{"compound": "(101)-oriented Bi2O2Te surface", "space_group": "I4/mmm, tetragonal", "system": "3.8 Å thick", "method": "DFT-PBEsol", "electron affinity [eV]": 3.68}
{"compound": "(11-20)-oriented wurtzite ZnTe surface", "space_group": "P6_3mc, hexagonal", "system": "8.5 Å thick", "measured": "ZnTe (P63mc): optical gap 3.13 eV (nanostructure, 1.5 nm, (11-20) face, UV-Vis absorption)", "method": "HSE06@PBE", "theoretical band gap [eV]": 3.03}
{"compound": "La2Ni8AlGa", "space_group": "P-6m2", "method": "DFT-PBEsol", "volume [Å³ per atom]": 14.4}
{"compound": "(11-20)-oriented SiGe surface", "space_group": "R-3m, rhombohedral", "system": "hydrogen-terminated film, 9.9 Å thick", "method": "DFT-PBE", "distance between the film's outermost nuclei other than H [Å]": 7.889, "shortest distance between two atoms other than H [Å]": 2.353}
{"compound": "Ga2AlInO6", "space_group": "R3, rhombohedral", "system": "neutral Ga antisite on the In site, 40-atom supercell", "method": "HSE06@PBE", "theoretical widest gap near the Fermi level [eV]": 3.897, "theoretical gap between filled and empty levels [eV]": 3.897}
{"compound": "(110)-oriented CdZnTe2 surface", "space_group": "I-42d, tetragonal", "system": "6.7 Å thick", "method": "PET-OMAD-S (machine-learned potential)", "surface energy [J/m²]": 0.30}
{"compound": "YScAlN3", "space_group": "P3m1, trigonal", "system": "neutral Al antisite on the Y site, pure-element reservoirs, 24-atom supercell", "method": "DFT-PBEsol", "remark": "doubtful: it includes the strain energy of another functional's geometry", "formation energy [eV]": 1.80}
{"compound": "W2MoSi6", "space_group": "C222, orthorhombic", "method": "HSEsol", "theoretical smallest direct gap [eV]": 1.021}
{"compound": "CuPt-type InGaAs2", "measured": "Ga0.5In0.5As (alloy, F-43m): band gap 0.72 eV (polycrystal, 300 K, direct, n = 5e16 to 2.5e18 cm-3, photoconductivity)", "method": "DFT-HSE06", "theoretical smallest direct gap [eV]": 0.499}
{"compound": "A15 V3Ir", "system": "neutral vanadium monovacancy, supercell of 32 atoms, under vanadium-rich conditions", "method": "DFT-PBEsol", "formation energy [eV]": 3.29}
{"compound": "1T-PtSe2", "space_group": "P-3m1", "system": "sheet, 1 layer", "method": "rev-vdW-DF2", "cleavage energy [J/m²]": 0.43}
{"compound": "Sc2AsPO8", "space_group": "I-4m2, tetragonal", "method": "DFT-r2SCAN", "bulk modulus [GPa]": 166}